Computed values

Crystal & Space group & Case & Method & Volume [Å³/atom] & experiment \\
\hline
A15 V3Si & Pm-3n & - & r2SCAN & 13 & volume = 13.24 Å³/atom (diffraction) \\
K2NiF4-type C2S & - & - & PBEsol & 11 & Ca2SiO4 (P21/c): volume = 12.32 Å³/atom (diffraction) \\
orthorhombic Al1 As6 B3 Ga2 & Amm2, no. 38 & - & PBE+D3(BJ) & 22 & - \\
rhombohedral B1 H2 O3 Rb1 Zn2 & R32, no. 155 & - & r2SCAN & 14 & - \\
orthorhombic Cd1 Mg2 & Cmcm, no. 63 & - & MACE-MPA-0 (machine-learned potential) & 22 & - \\
tetragonal In2 N1 P1 & P-4m2, no. 115 & - & MACE-MPA-0 (machine-learned potential) & 20 & - \\
tetragonal Ag1 Ni1 Si4 & P4/mmm, no. 123 & biaxially strained by -1% in the (001) plane & PBEsol & 15 & - \\
HfTi7Si7Ge & Pm & at 4.5 GPa & PBE & 15 & - \\
tetragonal ordered Ca0.5Sr0.5ZrO3 & P4/mmm, no. 123 & under 20 GPa pressure & PET-OMAD-S (machine-learned potential) & 13 & - \\
rhombohedral Ba1 N2 Si1 & R3m, no. 160 & - & PET-MAD-S 1.6+D3(BJ) (machine-learned potential) & 15 & Ba1 N2 Si1 (Cmce): volume = 15.09 Å³/atom (150 K, diffraction) \\
tetragonal Co3 Fe1 & P4/mmm, no. 123 & biaxially strained by +1% in the (001) plane & MEAM (force field) & 11 & - \\
trigonal Al1 As1 B1 N1 & P3m1, no. 156 & - & rev-vdW-DF2 & 14 & - \\
CsRbI8 & Pc & -1% biaxial strain in the (001) plane & PET-MAD-S 1.6 (machine-learned potential) & 47 & - \\
trigonal ordered In0.5Ga0.5Sb & P3m1, no. 156 & biaxially strained by +1% in the (0001) plane & PBEsol & 32 & - \\
trigonal C13 Si3 & P3m1, no. 156 & - & PBEsol & 7 & - \\
ScGa2AlO6 & Cm & - & SevenNet-0 (machine-learned potential) & 11 & - \\